Calculated properties

MgAl2O4 (space group Cmcm), S substituting for O (next to 4 Al), 4.17% S by r2SCAN meta-GGA → calculated largest energy gap near the Fermi level 5.368 eV, calculated energy separation between the highest filled and lowest empty states 5.368 eV
Sc2S3 (space group Fddd), Cu_Sc (site 2 of 2), 1 in 16 by HISS (remark: doubtful: the moment doesn't fit the electron count, so bands are partly filled on this k-mesh) → calculated largest energy gap near the Fermi level 1.237 eV, calculated energy separation between the highest filled and lowest empty states 0.000 eV, total magnetization of the cell 1.751 Bohr magnetons, highest spin moment of any atom 0.536 Bohr magnetons [experiment: undoped Sc2S3 (Fddd): band gap = 2.8 eV]
Lu2Si2O7 (space group C2/m) by LC-ωPBE → calculated largest energy gap near the Fermi level 12.01 eV, calculated energy separation between the highest filled and lowest empty states 12.01 eV [experiment: optical gap = 7.15 eV (10 K, exciton peak in synchrotron VUV luminescence excitation)]
PbWO4 (space group P2_13), Te_W, 1 in 4 by r2SCAN meta-GGA → calculated largest energy gap near the Fermi level 3.182 eV, calculated energy separation between the highest filled and lowest empty states 3.182 eV [experiment: undoped PbWO4 (scheelite, I41/a): band gap = 3.9 eV]
Cd4Mg2SSe5 (space group Pm), V_Se (q = 0) (site 5 of 5), 48-atom cell by rev-vdW-DF2 → calculated largest energy gap near the Fermi level 1.165 eV, calculated energy separation between the highest filled and lowest empty states 1.165 eV
MgO2 (space group Pa-3), Mo substituting for Mg, 1 in 16 by GGA-PBEsol → calculated largest energy gap near the Fermi level 1.057 eV, calculated energy separation between the highest filled and lowest empty states 0.987 eV [experiment: MgO2 (Pa-3): optical gap = 4.41 eV (nanostructure, UV-Vis absorption)]
AgMg2O6I (space group R3), Mg_i (q = 0), 40-atom cell by HSE06 hybrid DFT (remark: doubtful) → calculated largest energy gap near the Fermi level 1.792 eV
In2Ba3O6 (space group I4/mmm) by vdW-DF3-opt2 → calculated largest energy gap near the Fermi level 0.855 eV, calculated energy separation between the highest filled and lowest empty states 0.855 eV [experiment: band gap = 2.8 eV (tetragonal, powder)]
Al2Ga3InN6 (space group C2), Si_N (site 1 of 3), 1 in 18 by DSH (remark: doubtful) → calculated largest energy gap near the Fermi level 1.593 eV
ZnMg2O3 (space group Cmmm) by r2SCAN meta-GGA → calculated largest energy gap near the Fermi level 2.928 eV, calculated energy separation between the highest filled and lowest empty states 2.928 eV
Sb2AsS2 (space group C2/m) by GW (G0W0 from r²SCAN) → calculated largest energy gap near the Fermi level 0.675 eV, calculated energy separation between the highest filled and lowest empty states 0.675 eV
Al2Mg3GeO8 (space group Cm), V_O (q = 0) (site 3 of 8), 28-atom cell by GW (G0W0 from r²SCAN) → calculated largest energy gap near the Fermi level 4.995 eV, calculated energy separation between the highest filled and lowest empty states 4.995 eV
CaSe2O5 (space group C2/c), Cu_i (q = 0), 32-atom cell by r²SCAN0 → calculated largest energy gap near the Fermi level 3.443 eV, calculated energy separation between the highest filled and lowest empty states 3.443 eV, total magnetization of the cell 1 Bohr magnetons
CdAg2GeS4 (space group Pmn2_1) by optB88-vdW → calculated largest energy gap near the Fermi level 0.596 eV, calculated energy separation between the highest filled and lowest empty states 0.596 eV [experiment: CdAg2GeS4 (Pna21): band gap = 2.32 eV (UV/vis/NIR diffuse reflectance)]
beta-SeO2 (space group Pmc21) by DD-r²SCANH → calculated largest energy gap near the Fermi level 6.243 eV, calculated energy separation between the highest filled and lowest empty states 6.243 eV
cesium sodium scandium hydride (Cs2NaScH6) (space group Fm-3m, #225), neutral sodium-on-scandium antisite defect, 40-atom host supercell by HSE06 hybrid DFT → calculated largest energy gap near the Fermi level 3.062 eV, calculated energy separation between the highest filled and lowest empty states 0.502 eV, total magnetization of the cell 2 Bohr magnetons, highest spin moment of any atom 0.274 Bohr magnetons